Task: estimate the HSE06+D3 result for C7H6ClN3O4S2 in P1, triclinic (+1.5% biaxial strain in the (001) plane, other dimensions held).
Answer: calculated smallest direct gap 4.639 eV and hole mass (harmonic mean over directions) 5.983 m_e

Task: estimate the HSE06 result for BeAg2HfS4 in I-42m, tetragonal.
Answer: calculated smallest direct gap 3.003 eV

Task: estimate the LDA (VWN) result for Cd2Pb3S3Se2 in Imm2, orthorhombic.
Answer: calculated smallest direct gap 0.905 eV

Task: estimate the PBEsol result for YTeS in Cm, monoclinic (on the lattice of YSeS).
Answer: calculated smallest direct gap 1.217 eV

Q: What does HSE06+D3(BJ) give for CdBiI in P21/m, monoclinic?
A: The calculated smallest direct gap is 1.121 eV.

Q: What does DD-r²SCANH give for C5H4N2O2 in P21/m, monoclinic (at 4 GPa)?
A: The calculated smallest direct gap is 5.667 eV.

Task: estimate the HSE06 result for HgIn4As4Se in R3m, rhombohedral.
Answer: calculated smallest direct gap 0.277 eV

Q: What does HSE12s give for ZrMoWO8 in Cm, monoclinic?
A: The calculated smallest direct gap is 4.473 eV.

Task: estimate the DD-r²SCANH result for Sc6AsN5 in P31m, trigonal.
Answer: calculated smallest direct gap 3.014 eV

Task: estimate the r2SCAN result for K2PdCd2Cl8 in C2/m.
Answer: calculated smallest direct gap 1.998 eV

Q: What does vdW-DF-cx give for rhombohedral perovskite KNbO3?
A: The calculated smallest direct gap is 2.768 eV.

Q: What does MN15-L give for BaSr3Zr4O12 in P-42m?
A: The calculated smallest direct gap is 4.350 eV.

Task: estimate the BEEF-vdW result for HfS2 in P-3m1, trigonal (on the lattice of PtS2) (remark: doubtful: it relaxed to a cell whose proportions differ from the given one's by over 8%).
Answer: calculated smallest direct gap 1.901 eV

Task: estimate the TPSS result for BN in F-43m, cubic (+1% biaxial strain in the (111) plane).
Answer: calculated smallest direct gap 9.042 eV
Experimentally, BN (hexagonal layered, P63/mmc) has a smallest direct gap of 6.36 eV (film, 300 K, photocurrent excitation spectroscopy).

Task: estimate the HSE06 result for Li4Pb2S5O in Cm.
Answer: calculated smallest direct gap 1.349 eV and hole mass (harmonic mean over directions) 1.205 m_e

Task: estimate the B3LYP result for GaSb3S2Se2Te2 in Cm, monoclinic.
Answer: calculated smallest direct gap 1.230 eV